Simulation summary

At the PBEsol level, SiGe$_3$ [P3m1] (+3% biaxial strain parallel to (0001)) shows a mean atomic volume of 23 Å3/atom.

At the PBE+D3(BJ) level, Ta$_3$MoS$_7$Se [P3m1] shows a mean atomic volume of 19 Å3/atom.

At the PBE level, NaH [Fm-3m] shows a formation enthalpy of -0.2 eV/atom. Measurements on it find a formation enthalpy of -56 kJ/mol (298 K, calorimetry).

At the vdW-DF-cx level, Cu$_2$In$_5$ [I4/mmm] (under 8 GPa) shows a mean atomic volume of 19 Å3/atom.

At the RPBE level, Cd$_4$SeTe$_3$ [P3m1] (-2% biaxial strain parallel to (0001)) shows a calculated band gap E$_g$ of 0.4 eV.

According to LDA, PbZnSe2 [P3m1] has a formation enthalpy of -0.4 eV/atom.

At the LDA level, AgO$_4$I [I$\bar{4}$2m] shows a mean atomic volume of 14 Å3/atom. In the lab, AgO4I (I41/a) shows a volume of 14.51 Å³/atom (diffraction).

At the LDA level, VTaGe$_4$ [Pmc2$_1$] shows a formation enthalpy of -0.2 eV/atom.

According to PBEsol, InGa$_5$N$_6$ [Cm] (ε_[100] = +2%, uniaxial) has a distance from Ga to its farthest first-shell neighbor of 2.001 Å and a ⟨ε$_⊥$⟩ of -0.544 %.

At the PBEsol level, VMoN$_2$ [P$\bar{3}$m1] (+2.4% (0001) biaxial strain, out-of-plane dimension fixed) shows a density of states within about 0.2 eV of the Fermi energy of 0.497 states/eV per atom, a mean Fermi speed of 4.649 10⁵ m/s, an energy difference ΔE with respect to the unstrained lattice of 25.27 meV atom⁻¹ and an average in-plane stress (tensile positive) of 17.74 GPa.

According to PBE0@PBE, In$_3$GaSe$_4$ [P3m1] (ε_[1$\bar{1}$00] = +2%, uniaxial) has a calculated direct band gap of 1.451 eV.

According to PBE, manganese(II) sulfide [P6$_3$/mmc] has a mean atomic volume of 16 Å3/atom. Measurements on MnS (F-43m) find a volume of 21.95 Å³/atom (diffraction).

According to optB88-vdW, MoReS$_4$ [P$\bar{6}$m2] has a mean atomic volume of 18 Å3/atom.

At the PBE level, zirconium(IV) sulfide [Fm$\bar{3}$m] (remark: doubtful) shows a density of states within about 0.2 eV of the Fermi energy of 0.131 states/eV per atom.

At the LDA level, defect chalcopyrite CdAl$_2$Te$_4$ (+3% (001) biaxial strain, out-of-plane dimension fixed) shows a reciprocal of the direction-averaged inverse hole effective mass of 0.295 m₀, an energy difference ΔE with respect to the unstrained lattice of 10.85 meV atom⁻¹ and an average in-plane stress (tensile positive) of 1.838 GPa.

According to PBEsol, Ag$_2$FBr [Amm2] has a mean atomic volume of 19 Å3/atom.

At the r²SCAN level, Ni$_2$Ga$_6$B$_4$O$_{17}$ [Cm] shows a magnetization M of 0.1 μB/atom.

According to PBEsol, Mo$_2$RhPt [Pmm2] (+1.6% biaxial strain parallel to (100)) has a mean atomic volume of 15 Å3/atom.

At the RPBE level, HgMgSe$_2$ [P3m1] (P3m1 atomic arrangement with 25% mixed pairs) (remark: doubtful: it includes the strain energy of another functional's geometry) shows a configurational energy (P63mc ordering taken as zero) of -5.289 meV atom⁻¹.

According to PBE+U, KCrW2O8 [C2/m] has a maximum site-projected spin moment of 2.890 μ_B.

At the LAK level, SiGe5N8 [I-4] (+0.75% biaxial strain in the (001) plane) shows a m$_e$* of 0.26 m₀.

At the SevenNet-0 (machine-learned potential) level, Ba$_2$TiRuO$_6$ [Amm2] shows a formation enthalpy of -2.5 eV/atom.

According to PBE, CdZnS2 [P-4m2] (-3% uniaxial strain along [100]) has a calculated direct band gap of 1.273 eV.

According to PBE+D3, cadmium sulphide [P6$_3$mc] (using the CdSe cell parameters) has a calculated band gap E$_g$ of 1.0 eV. As measured, unstrained CdS (P63mc) has a band gap of 2.42 eV (bulk).